Pt-Ag compound Pt2Ag3 [I4/mmm]
functional: SevenNet-0 (machine-learned potential)
C44: 33.46 GPa
Voigt-Reuss-Hill Poisson ratio ν_VRH: 0.412
vL (polycrystal): 3.498 km/s
shear sound speed (polycrystalline): 1.354 km/s
ΘD (elastic): 178.3 K

Mg-Bi compound Mg5Bi [R32]
functional: HSE03
calculated bandgap: 0.00 eV

Ca-Cu-Zn compound CaCu2Zn2 [I4/mmm], (100) surface plane, 8.2 Å slab
functional: HSE06
work function: 3.61 eV

zirconium telluride Zr3Te, (110) thin film, ca. 10 Å thick, outermost tellurium exchanged for sulfur
functional: HISS
work function: 3.49 eV

CoAg [P-3m1]
functional: AM05
DOS near EF (about ±0.4 eV): 0.850 states/eV per atom
spin polarization near EF: -59.53 %
largest on-site spin moment: 1.662 μ_B

strontium gold silicide SrAuSi [P3m1], V_Si^× defect, 54-site supercell, all Δμ = 0 relative to the elemental phases
functional: optB88-vdW
remark: doubtful: it includes the strain energy of another functional's geometry
ΔEf: 1.04 eV

orthorhombic AgCNS
functional: HSE06
calculated largest eigenvalue gap in the neighborhood of the Fermi level: 3.446 eV
calculated electronic gap between occupied and empty levels: 3.446 eV
measured: AgCNS (C2/c): band gap = 3.4 eV (powder, nanostructure, diffuse reflectance)

manganese aluminum silicide MnAl2Si [P6_3/mmc], Fe_Al defect, site fraction 1/16
functional: r2SCAN
remark: doubtful
unit-cell parameter a: 3.983 Å
lattice parameter c: 7.912 Å
⟨d⟩ from the doped site to its 11 NNs: 2.586 Å
relative change in volume per atom: 0.223 %

indium gallium aluminum arsenide InGaAl4As6 [Pm], In_Al^× defect (site 2 of 4), cell size N_atoms = 24
functional: r2SCAN
mean radial displacement of the defect's first coordination shell (positive outward): 0.122 Å
largest atomic shift in the host crystal: 0.146 Å

strontium tin telluride SrSn2Te3 [P-3m1], (11-20) surface plane, 9.0 Å slab
functional: PBEsol
surface energy γ: 0.37 J m-2

Y2ScIn3Se6 [C2/m], Ca substituting for Y, 1 in 6
functional: HSE06
calculated largest eigenvalue gap in the neighborhood of the Fermi level: 0.951 eV
calculated electronic gap between occupied and empty levels: 0.000 eV

ordered Mg0.4Zn0.6O [Cm]
functional: PBEsol
remark: doubtful: it relaxed to a cell whose proportions differ from the given one's by over 8%
calculated largest eigenvalue gap in the neighborhood of the Fermi level: 1.527 eV
calculated electronic gap between occupied and empty levels: 1.527 eV
measured: Mg0.4Zn0.6O (alloy, wurtzite, P63mc): optical gap = 4.35 eV (film, 298 K, direct-gap plot, excitonic edge, barrier layer, optical transmittance)

Fe2Ge, (110) film, about 11 Å thick, with Ru for the outermost Fe
functional: PBEsol
work function: 4.53 eV

BaCaMg [I4mm], Cu substituting for Mg, 1 in 9
functional: r2SCAN
unit-cell parameter a: 4.137 Å
lattice parameter c: 14.48 Å
⟨d⟩ from the doped site to its 12 NNs: 3.693 Å
relative change in volume per atom: -2.161 %

Pt-Cu-Ga compound Pt4CuGa [C2/m], (100) surface plane, 16.5 Å slab
functional: r2SCAN
work function: 5.57 eV

Zr3Ni4Sb2As2 [Fmm2], neutral Li interstitial, 33-atom cell
functional: r2SCAN
calculated largest eigenvalue gap in the neighborhood of the Fermi level: 0.582 eV
calculated electronic gap between occupied and empty levels: 0.000 eV

Y5GeTe4, (001) thin film, film thickness ~9 Å
functional: PBEsol
unit-cell parameter a: 9.563 Å
average distance from each atom to its closest neighbor: 2.895 Å
thickness between the outermost atoms: 6.432 Å

Hf-Pd-Cu-In compound HfPdCuIn [F-43m], Mn_Pd defect, site fraction 1/8
functional: PBEsol
substitution energy: 1.84 eV

Cr-Pd-Zn compound Cr2Pd9Zn [P4/mmm], Fe_Cr defect, site fraction 1/8
functional: PBEsol
remark: not the ground state
unit-cell parameter a: 3.834 Å
lattice parameter c: 11.54 Å
⟨d⟩ from the doped site to its 12 NNs: 2.707 Å
relative change in volume per atom: -0.070 %

Ca-Au-Zn compound CaAu6Zn6 [P6/mmm], Zn_Au^× defect (15-fold site), cell size N_atoms = 39
functional: HSE06
DOS near EF (about ±0.4 eV): 0.282 states/eV per atom

InBiTe2 [R-3m], (11-20) surface, 4.5 Å film
functional: PBEsol
surface energy γ: 0.32 J m-2

Sc-Ru-Pd compound Sc5RuPd4 [P4/mmm], (110) surface plane, 4.6 Å slab
functional: PBEsol
calculated bandgap: 0.00 eV

Ta2NbMoS8 [Pmm2]
functional: r2SCAN
DOS near EF (about ±0.4 eV): 0.514 states/eV per atom

Zr3Ti3CoS2 [P-62m]
functional: BLYP
DOS near EF (about ±0.4 eV): 0.846 states/eV per atom

TlMnAsI6 [P312], (11-20) surface, 11.0 Å film
functional: PET-OMat-S (machine-learned potential)
surface energy γ: 0.08 J m-2

calcium ruthenium cobalt silicide CaRuCoSi2 [I-4m2]
functional: HSEsol
DOS near EF (about ±0.2 eV): 0.401 states/eV per atom

Y2ScGa6 [P6/mmm], (10-10) surface, 6.3 Å film
functional: HISS
remark: doubtful: it includes the strain energy of another functional's geometry
surface energy γ: 1.27 J m-2

Rb2AsOF5 [I4mm], (100) surface plane, 5.9 Å slab
functional: r2SCAN+D3(BJ)
calculated bandgap: 4.40 eV

yttrium palladium silicide Y2Pd5Si2 [P4/mmm], Bi_Si defect, site fraction 1/8
functional: r2SCAN+SOC
remark: doubtful: it includes the strain energy of another functional's geometry
substitution energy: 2.15 eV

vanadium oxide V2O5 [Cc], Vac_O^× defect (site 3 of 5), cell size N_atoms = 28
functional: LC-ωPBE
calculated electronic gap between occupied and empty levels: 7.293 eV
M_tot per cell: 2 μ_B
largest on-site spin moment: 0.747 μ_B

ordered Mg0.25Cd0.75S0.5Te0.5 [Cm], (010) surface plane, 6.5 Å slab
functional: HSE06
calculated min. direct gap: 2.653 eV

Hf-Mn-Ir compound Hf3Mn2Ir [P4/mmm]
functional: r2SCAN+rVV10
formation energy: -0.41 eV/atom